Calculated properties

| compound | space group | case | functional | remark | result | experiment |
|---|---|---|---|---|---|---|
| orthorhombic In4S4TeSe | Imm2 | - | PBEsol | - | volume per atom 30.8 Å^3/atom | - |
| NiPtAg2O4 | P2/m | -1.5% uniaxial strain along [010] | PBEsol | without LO-TO splitting | top zone-centre optical mode 658 cm⁻¹ | - |
| rhombohedral Co3RuGeSi3 | R3 | - | PBEsol | - | vt (polycrystal) 3.628 km/s; elastic Debye temperature θD 533.8 K | - |
| InGa | P4/mmm | on the lattice of InSn | PBEsol | doubtful | Fermi-surface average of vF 12.06 10⁵ m/s | - |
| rhombohedral PbSnO3 | R-3 | - | PET-OMat-S (machine-learned potential) | - | volume per atom 17.9 Å^3/atom | PbSnO3 (Fd-3m): volume = 15.39 Å³/atom (diffraction) |
| Ge5Sn3 | R3m | - | r2SCAN+rVV10 | - | formation enthalpy 0.05 eV atom⁻¹ | - |
| cubic NbIrCu4 | F-43m | - | r2SCAN-L | - | formation enthalpy -0.14 eV atom⁻¹ | - |
| Ga2Al2P3Sb | C2 | - | HSE06 | - | formation enthalpy -0.49 eV atom⁻¹ | - |
| ThSi2-type YSi2 | - | +1.5% equibiaxial strain in (110) | r2SCAN | - | mean density of states in a window of roughly ±0.2 eV centred on EF 0.397 states/eV per atom; energy difference ΔE with respect to the unstrained lattice 4.462 meV/atom; average in-plane stress (tensile positive) 2.469 GPa | - |
| cubic Ba2IrNiO6 | Fm-3m | - | LDA | - | net spin moment 0.40 Bohr magnetons per atom | - |
| Sr2SiO4 | I4/mmm | on the lattice of Ca2SiO4 | r2SCAN | - | lowest ω_opt(Γ) (< 0 if imaginary) 176.4 cm⁻¹; mean high-frequency relative permittivity 3.588; mean long-wavelength refractive index 1.894; birefringence (ne − no) 0.010 | unstrained Sr2SiO4 (P21/c): refractive index = 1.756 (at 589 nm, greatest principal value, immersion) |
| monoclinic In4As3P | Cm | - | HSE06 | - | formation enthalpy -0.35 eV atom⁻¹ | - |